Within PET-OMat-S (machine-learned potential), AuMgSr2 [R3m, No. 160] is found to have a lowest q = 0 optical phonon frequency ν_opt (minus sign if imaginary) of 60.05 cm⁻¹. Within r²SCAN+D4, Ba4O5Sr [I4/m, No. 87] (+2.25% shear strain between [110] and [001]) is found to have a total energy per atom referenced to zero strain of 1.182 meV per atom and a tangential stress of 0.829 GPa. Within HISS, B2GaP3 [P3m1, No. 156] is found to have a calculated energy band gap of 1.08 eV. Within r²SCAN, InN2Sc [I41/amd, No. 141] (at 2.5 GPa) (remark: without LO-TO splitting) is found to have a highest-frequency Γ mode without LO–TO splitting of 531 cm⁻¹. Within r²SCAN, Ag3Al5 [P-6m2, No. 187] is found to have an a of 2.880 Å, a c-axis lattice parameter of 18.25 Å, a volumetric mass density of 5.810 g/cm^3 and an average nearest-neighbor distance ⟨d_NN⟩ of 2.813 Å. Within r²SCAN, GaInN2 [P3m1, No. 156] (-3% uniaxial strain along [0001]) is found to have a calculated energy band gap of 0.82 eV. In the lab, In0.5Ga0.5N (alloy, wurtzite, P63mc) shows a band gap of 1.75 eV (film, 295 K, optical absorption). Within r²SCAN, Ga5P3As2 [I-4m2] is found to have a bulk modulus B of 82 GPa. Cl6Li2RbY [R-3, No. 148] was studied in r²SCAN+D3(BJ)-ATM, where its average volume per atom equals 28.7 Å³ per atom. Cu4HgO5 [I4/m, No. 87] was studied in GGA-PBEsol, where its lowest q = 0 optical phonon frequency ν_opt (minus sign if imaginary) equals -43.50 cm⁻¹. In2GaP3 [I-4m2] (at 2 GPa) was studied in DFT-LDA, where its average volume per atom equals 22.5 Å³ per atom. Tl2SnCd2Te4 [C2/m] was studied in HISS+SOC, where its average volume per atom equals 33.7 Å³ per atom. AgF3 [P6322, No. 182] was studied in GGA-PBEsol, where its lowest q = 0 optical phonon frequency ν_opt (minus sign if imaginary) equals 109.6 cm⁻¹. Ba2S2Te2Zr [I4/mmm, No. 139] was studied in r²SCAN, where its lowest q = 0 optical phonon frequency ν_opt (minus sign if imaginary) equals 50.76 cm⁻¹. InRbSe [Cmcm, No. 63] (+2% uniaxial strain along [010], other dimensions held) was studied in GGA-PBEsol, where its total energy per atom referenced to zero strain equals 1.703 meV per atom and its uniaxial stress σ (positive in tension) equals 0.783 GPa. InNi6Ta [P-6m2, No. 187] was studied in GGA-PBEsol, where its resistivity ρ at 300 K equals 34.1 micro-ohm cm. Within r²SCAN, As4Ga3In3Sb2 [P3m1, No. 156] is found to have a ΔH_f of -0.31 eV per atom.